compound	space group	case	theory	remark	result	experiment
Ga₂AlB₅N₈	Pm	V_N⁰ (site 5 of 8), 32-atom supercell	r²SCAN+D3(BJ)-ATM	doubtful	net spin moment of the cell 0.125 μB; largest spin moment on one atom 0.037 μB	-
CdHg₃ZnS₅	Cm	V_Hg⁰ (site 3 of 3), 30-atom supercell, elemental reference states	OFR2	doubtful: it includes the strain energy of another functional's geometry	formation energy 2.51 eV	-
MgCdZn₂O₄	Cmmm	V_Cd⁰, 32-atom supercell, elemental reference states	DFT (PBEsol)	-	formation energy 3.83 eV	-
K₂Na₂CuPdS₄	Cm	-	PET-OMAD-S (machine-learned potential)	-	volume 21.7 Å³/atom	-
(110)-oriented Hf₂C surface	Fd-3m	8.1 Å thick layer	DFT (r2SCAN)	-	work function 3.39 eV	-
In₄PAs₂Sb	I-4	Asᵢ⁰, 32-atom supercell, elemental reference states	SCAN+rVV10	doubtful: it includes the strain energy of another functional's geometry	formation energy 2.38 eV	-
SrHgGeSe4	Ama2	P substituting for Se (site 1 of 3), 1 in 16	hybrid DFT (HSE06)	-	computed widest gap near the Fermi level 0.916 eV; computed gap between filled and empty levels 0.663 eV; net spin moment of the cell 1 μB; largest spin moment on one atom 0.418 μB	undoped SrHgGeSe4 (Ama2): optical gap 2.42 eV (at an unstated temperature)
ZrCl	P-3m1	isolated sheet, number of layers: 1	DFT (LDA)	-	density of states within about 0.2 eV of the Fermi level 0.563 states/eV per atom	-
(110)-oriented Ti₃Zn₂Ga surface	P4/mmm	5.9 Å thick layer	DFT (r2SCAN)	-	density of states within about 0.2 eV of the Fermi level 1.073 states/eV per atom	-
(100)-oriented HfNb₄N₅ surface	I4/m	10.5 Å thick layer	hybrid DFT (HSE06)	-	computed band gap 0.00 eV	-
Ba₂OFAt	C2/m	-	hybrid DFT (HSE06)	-	computed widest gap near the Fermi level 3.975 eV; computed gap between filled and empty levels 3.975 eV	-
PtPdF₅	C2/c	Ir_Pt, on 1 of 4 sublattice sites	DFT (r2SCAN)	doubtful	net spin moment of the cell 0.783 μB	-
ZnPS₃	P-1	isolated sheet, 2 ML	r²SCAN+D3(BJ)	-	cleavage energy 0.29 J/m2	-
La₆BiSb₃Te₂	P-1	Ba_La (next to 1 Bi, 3 Sb and 2 Te), on 1 of 18 sublattice sites	r²SCAN+SOC	-	density of states within about 0.4 eV of the Fermi level 0.361 states/eV per atom	-
Co₂Pd₃Ni₃	Cm	Ni_Pd⁰ (next to 4 Co, 5 Ni and 3 Pd), 24-atom supercell	HISS	doubtful: the cells may be in different spin or electronic states, so their differences needn't come from the stated change	density of states within about 0.4 eV of the Fermi level 0.264 states/eV per atom; spin polarisation near the Fermi level -17.59 %; net spin moment of the cell 22.11 μB; largest spin moment on one atom 2.014 μB	-
(110)-oriented AuCu surface	Pm-3m	4.3 Å thick layer	DFT (r2SCAN)	doubtful	density of states within about 0.2 eV of the Fermi level 0.360 states/eV per atom	-
CaAg4Zn2	I4/mmm	-	DFT (r2SCAN)	-	lattice constant a 6.974 Å; lattice constant c 5.277 Å; density 7.794 g/cm³; mean distance to the nearest neighbour 2.754 Å; shortest distance between two atoms 2.639 Å	-
ScPtNiSn	F-43m	Mn_Sc, on 1 of 8 sublattice sites	DFT (PBEsol)	-	substitution energy 2.15 eV	-
A15 Mo₃Si	Pm-3n	-	PET-OMat-S (machine-learned potential)	-	volume 14.7 Å³/atom	volume 14.64 Å³/atom (diffraction)
ScInS3	-	neutral S vacancy (next to 1 In and 2 Sc) in a sheet, 20-atom cell, from the pure elements	DFT (PBEsol)	-	formation energy 1.80 eV	-
(100)-oriented Ba₂ZnBi₂ surface	Cmc2₁	4.9 Å thick layer	hybrid DFT (HSE06)	-	computed band gap 1.39 eV	-
Cs₂TcF₆	P-3m1	-	DFT (LDA)	-	density of states within about 0.4 eV of the Fermi level 0.932 states/eV per atom	-
WTiSn₂S₈	C2/m	Hᵢ⁰, 24-atom supercell, elemental reference states	DFT (PBEsol)	-	formation energy 2.10 eV	-
CaMgO4	P21/c	-	DFT (r2SCAN)	-	volume 11.1 Å³/atom	-
(110)-oriented Ta₂Ni₂GeSi surface	Pmc2₁	9.8 Å thick layer	DFT (r2SCAN)	-	mean distance to the nearest neighbour 2.385 Å; distance between the film's outermost nuclei 9.040 Å; shortest distance between two atoms 2.146 Å	-
Ni₅SiSe₂	-	Ni_Se⁰ in a sheet, 32-atom supercell	optB86b-vdW	doubtful: the moment doesn't fit the electron count, so bands are partly filled on this k-mesh	net spin moment of the cell 0.915 μB; largest spin moment on one atom 0.632 μB	-
Hf₃NbAl₂C₂	P3m1	Zn_Al (next to 6 Al, 3 Hf and 3 Nb), on 1 of 8 sublattice sites	DFT (r2SCAN)	-	density of states within about 0.4 eV of the Fermi level 0.346 states/eV per atom	-
Sr₂HfSnO₆	P2₁/c	V_Sr⁰, 40-atom supercell	DFT (LDA)	doubtful: the moment doesn't fit the electron count, so bands are partly filled on this k-mesh	net spin moment of the cell 1.697 μB; largest spin moment on one atom 0.144 μB	-
(110)-oriented BaPdGe surface	P2₁3	14.3 Å thick layer	TASK	-	density of states within about 0.2 eV of the Fermi level 0.282 states/eV per atom	-
Pd₇Cu₅	-	(100) slab, film thickness ca. 7 Å, Miller–Bravais indices {10-10} in the hexagonal parent, Ni substitution at the outermost Cu positions	DFT (r2SCAN)	-	net magnetic moment 0.19 μB/atom	-
SrTiPt₂Al	I-4m2	Al_Ti⁰, 25-atom supercell, elemental reference states	r²SCAN+D3(BJ)	-	formation energy -0.63 eV	-
(100)-oriented Mo₂CoB₂ surface	Immm	11.0 Å thick layer	MS-PBEl	-	computed band gap 0.00 eV	-